First-principles data

Experiment gives SiO2 (P42/mnm) at ambient pressure an optical gap of 8.75 eV (single crystal, 290 K, optical absorption threshold).
Q: What does HSE06 hybrid DFT give for SiO₂ in R32 (at 10 GPa)?
A: The calculated min. direct gap is 7.411 eV.

Task: estimate the HISS result for Pb₂SnSe₂Te in P3̄m1.
Answer: calculated min. direct gap 0.622 eV

In the lab, CuNbO3 (C2/m) shows a smallest direct gap of 2.09 eV (powder, diffuse reflectance).
Task: estimate the HSE06 hybrid DFT result for CuNbO₃ in R3̄.
Answer: calculated min. direct gap 2.747 eV

Task: estimate the HSE06 hybrid DFT result for MgHg3SSe2Te in Cm.
Answer: calculated min. direct gap 0.804 eV